Calculated properties

r2SCAN+rVV10 run on Na₄HgSe₃ (space group Cc, no. 9) finished: V/N = 27.9 Å3/atom
r2SCAN+rVV10 run on Pt₃TlAs (space group P4mm, no. 99) finished: V/N = 18.6 Å3/atom
r2SCAN run on Nb₃B₂ (space group P4/mbm, no. 127) finished: V/N = 12.7 Å3/atom
r2SCAN run on Zr₅Te (space group C2/m, no. 12) finished: V/N = 22.9 Å3/atom
r2SCAN run on HoPdSn (space group P-62m, no. 189) finished: V/N = 21.4 Å3/atom [experiment: HoPdSn (Pnma): volume = 21.37 Å³/atom (diffraction)]
r2SCAN run on Ti₄SiC₃ (space group P6₃/mmc, no. 194), without spin polarization finished: V/N = 11.6 Å3/atom
r2SCANh run on Mg₂₄Al₁₅AsN₃₂ (space group P1, no. 1), without spin polarization finished: V/N = 10.8 Å3/atom
r2SCAN+rVV10 run on PdZnIn (space group Pnma, no. 62) finished: V/N = 16.7 Å3/atom
r2SCAN run on Zn₅In₂S₈ (space group I-4m2, no. 119) finished: V/N = 21.6 Å3/atom
r2SCAN run on Ge6SiO8 (space group F-43m) finished: V/N = 16.1 Å3/atom
r2SCAN run on Ti₃Ir₂In₃ (space group P-62m, no. 189) finished: V/N = 17.7 Å3/atom
r2SCAN run on InAl2N3 (space group Cmc21) finished: V/N = 11.8 Å3/atom
r2SCAN+rVV10 run on CaGeSe₂ (space group Pm, no. 6) finished: V/N = 25.1 Å3/atom
r2SCAN+rVV10 run on TiTaN (space group P4/nmm) finished: V/N = 12.6 Å3/atom
r2SCAN run on Y₆Bi₁₇NiO₃₆ (space group P1, no. 1) finished: V/N = 17.1 Å3/atom
r2SCAN+rVV10 run on barium copper sulfide fluoride (BaCuSF) (space group P4/nmm, no. 129) finished: V/N = 18.7 Å3/atom
r2SCAN run on cubic scandium trifluoride finished: V/N = 16.4 Å3/atom [experiment: volume = 16.15 Å³/atom (300 K, diffraction)]
r2SCAN+rVV10 run on Mg₃Cd₂Te₅ (space group R3m, no. 160) finished: V/N = 33.9 Å3/atom
r2SCAN run on niobium(II) oxide (NbO) (space group Fm-3m, no. 225) finished: V/N = 11.3 Å3/atom [experiment: NbO (Pm-3m): volume = 12.44 Å³/atom (diffraction)]
r2SCAN+rVV10 run on Nd₃NS₃ (space group Pnma, no. 62) finished: V/N = 22.9 Å3/atom
r2SCAN run on Ti₈Sb (space group I4/mmm, no. 139) finished: V/N = 17.6 Å3/atom
r2SCAN run on PrCu₂Si₂ (space group I4/mmm, no. 139) finished: V/N = 16.6 Å3/atom
r2SCAN run on Hf₃Zr₆N (space group Cmc2₁, no. 36) finished: V/N = 21.1 Å3/atom
r2SCAN run on Sr₃Ag₂Ge₃ (space group Cmcm, no. 63) finished: V/N = 26.3 Å3/atom